Calculated properties

We ran DFT (r2SCAN) on NiAs-type IrSb (+2.4% uniaxial strain along [1-100]) and found that its average volume per atom is 19.7 Å³/atom.

When SrF2 (Pnnm) is calculated with PBEsol+D3(BJ), the average volume per atom is 18.8 Å³/atom. Experimentally, SrF2 (Fm-3m) has a volume of 15.54 Å³/atom (diffraction).

We ran DFT (PBEsol) on Cs₂Li₂ThO₄ (#12) and found that its average volume per atom is 17.0 Å³/atom.

We ran hybrid DFT (HSE06) on Ag₂CaSiTe₄ (#121) and found that its average volume per atom is 33.3 Å³/atom.